Formula & Symmetry & lab value & Functional & Result \\
\hline
YIr2Si2 & I4/mmm & - & the RPA on formation and cohesion (on r²SCAN's orbitals) & cohesive energy by the RPA 6.63 eV per atom; formation energy by the RPA -1.09 eV per atom \\
Cd₂MgS₃ & Cmc2₁, #36 & - & the RPA on formation and cohesion (on r²SCAN's orbitals) & cohesive energy by the RPA 3.03 eV per atom; formation energy by the RPA -1.10 eV per atom \\
Al₂Ba₂H₁₁Na & I4/mmm, #139 & - & the RPA on formation and cohesion (on r²SCAN's orbitals) & cohesive energy by the RPA 2.68 eV per atom; formation energy by the RPA -0.39 eV per atom \\
Si₂Zr₃ & P4/mbm, #127 & - & the RPA on formation and cohesion (on r²SCAN's orbitals) & cohesive energy by the RPA 6.24 eV per atom \\
Ca₂O₇SrTi₂ & I4/mmm, #139 & - & the RPA on formation and cohesion (on r²SCAN's orbitals) & cohesive energy by the RPA 5.93 eV per atom \\
WPt2 & Immm & - & the RPA on formation and cohesion (on r²SCAN's orbitals) & cohesive energy by the RPA 6.91 eV per atom; formation energy by the RPA -0.38 eV per atom \\
α-stannous sulfide & - & cohesive energy 682 kJ/mol (heats of formation) & the RPA on formation and cohesion (on r²SCAN's orbitals) & cohesive energy by the RPA 3.55 eV per atom \\
TcIr3 & P63/mmc & - & the RPA on formation and cohesion (on r²SCAN's orbitals) & cohesive energy by the RPA 7.35 eV per atom; formation energy by the RPA -0.187 eV per atom \\
MnFeCoGe & F-43m & - & the RPA on formation and cohesion (on r²SCAN's orbitals) & cohesive energy by the RPA 3.80 eV per atom \\
GeMg₂N₄Sn & Pc, #7 & - & the RPA on formation and cohesion (on r²SCAN's orbitals) & cohesive energy by the RPA 4.23 eV per atom \\
LiSrB3S6 & Cc & - & the RPA on formation and cohesion (on r²SCAN's orbitals) & cohesive energy by the RPA 4.35 eV per atom; formation energy by the RPA -1.07 eV per atom \\
barium niobium gallium silicate & P321, #150 & - & the RPA on formation and cohesion (on r²SCAN's orbitals) & cohesive energy by the RPA 5.67 eV per atom; formation energy by the RPA -2.90 eV per atom \\
Ca₂MgPd₂ & Immm, #71 & - & the RPA on formation and cohesion (on r²SCAN's orbitals) & cohesive energy by the RPA 2.96 eV per atom; formation energy by the RPA -0.638 eV per atom \\
CoZn3 & I4/mmm & - & the RPA on formation and cohesion (on r²SCAN's orbitals) & cohesive energy by the RPA 1.88 eV per atom \\
ThCr2Si2-type Co₂ScSi₂ & - & - & the RPA on formation and cohesion (on r²SCAN's orbitals) & cohesive energy by the RPA 4.95 eV per atom \\
Li₄P₄Sr₃ & Immm, #71 & - & the RPA on formation and cohesion (on r²SCAN's orbitals) & cohesive energy by the RPA 3.23 eV per atom; formation energy by the RPA -1.08 eV per atom \\
Zr3Tc2Zn & P4/mmm & - & the RPA on formation and cohesion (on r²SCAN's orbitals) & cohesive energy by the RPA 5.85 eV per atom \\
Cd₇Zr & Fm3̄m, #225 & - & the RPA on formation and cohesion (on r²SCAN's orbitals) & cohesive energy by the RPA 1.66 eV per atom \\
Hf2NbFe8Al & R3m & - & the RPA on formation and cohesion (on r²SCAN's orbitals) & cohesive energy by the RPA 4.96 eV per atom; formation energy by the RPA -0.238 eV per atom \\
SnO2 & I-42d & SnO2 (tetragonal, P42/mnm): cohesive energy 4.77 eV per atom (atomization enthalpy at 298 K, thermochemical cycle) & the RPA on formation and cohesion (on r²SCAN's orbitals) & cohesive energy by the RPA 4.20 eV per atom \\
AsP₂Sr₃ & P6̄2m, #189 & - & the RPA on formation and cohesion (on r²SCAN's orbitals) & cohesive energy by the RPA 3.56 eV per atom \\
cubic gallium mononitride & - & GaN (P63mc): cohesive energy 206 kcal/mol (four-coordinate structure), formation enthalpy -100 kJ/mol, or -0.54 eV/atom & the RPA on formation and cohesion (on r²SCAN's orbitals) & cohesive energy by the RPA 4.38 eV per atom; formation energy by the RPA -0.63 eV per atom \\
H₆HfNi₂Ti & Amm2, #38 & - & the RPA on formation and cohesion (on r²SCAN's orbitals) & cohesive energy by the RPA 3.62 eV per atom \\